Calculated properties

VCuCl2F (space group C2/m), at 4.5 GPa; optB88-vdW+U; net spin moment 0.0 μ_B/atom
tetragonal ordered Sc0.5Al0.5N (space group No. 123); PET-OMat-S (machine-learned potential) (remark: without LO-TO splitting); highest-frequency Γ mode without LO–TO splitting 630 1/cm
trigonal ordered In0.5Al0.5N (space group No. 156), under uniaxial strain of +3% in the [0001] direction; PBE0@PBE; calculated minimum direct energy gap 2.121 eV [experimental value: In0.5Al0.5N (alloy, wurtzite, P63mc): optical gap = 2.56 eV (film, sputtered on sapphire, degenerate n-type 10^20-10^21 cm-3, Burstein-Moss shifted)]
rhombohedral RbAsF6 (space group No. 148), under uniaxial strain of -1.6% in the [0001] direction; PBE; calculated minimum direct energy gap 5.254 eV
monoclinic TaNbO5 (space group No. 10), (001) plane strained biaxially by -2.4%; HSE06@PBE; calculated minimum direct energy gap 4.782 eV
hexagonal La2O3 (space group No. 164), under uniaxial strain of +3% in the [11-20] direction; PBEsol; volume 16 Å3/atom [experimental value: unstrained La2O3 (Ia-3): volume = 18.62 Å³/atom (diffraction)]
Mg2AuGe (space group F-43m); PET-OMat-S (machine-learned potential); lowest q = 0 optical phonon frequency ν_opt (minus sign if imaginary) 56.11 1/cm
monoclinic Ti4CN3 (space group No. 12); LDA; electronic DOS in a window of about ±0.2 eV centered on the Fermi energy 0.381 states/eV per atom
monoclinic Sc2InAl3N6 (space group No. 8), (001) plane strained biaxially by -4.5%; r²SCAN; electron band mass 0.58 m₀
tetragonal Ta2Nb2CN3 (space group No. 139), at 5 GPa; r²SCAN; volume 11 Å3/atom
CdZnS2 (space group P3m1), P3m1 order with 38% unlike pairs; LDA; formation energy per atom -0.7 eV atom⁻¹
cubic Tl2MgZnH6 (space group No. 225), (110) plane strained biaxially by +2.4%; LDA; electron band mass 0.25 m₀
LuInO3 (space group C2/m); WC; calculated minimum direct energy gap 2.271 eV
trigonal Ge2SbInTe5 (space group No. 156); rVV10; volume 31 Å3/atom
trigonal Te (space group P3121), -1% biaxial strain in the (0001) plane; PBE; lattice parameter along the a axis 4.465 Å; unit cell dimension c 5.998 Å; D_calc 6.137 g cm⁻³; avg. NN distance rNN 2.900 Å; shortest Te nearest-neighbour distance 2.900 Å; longest Te bond length in the first coordination shell 3.479 Å [experimental value: unstrained Te (A8, P3121): a = 4.46, c = 5.93 Å; unstrained Te (hexagonal-rhombohedral, P3121): density = 6.25 g/cm³]
cubic CaHfO3 (space group No. 221), in the unit cell of CaTiO3; r²SCAN; electron band mass 0.45 m₀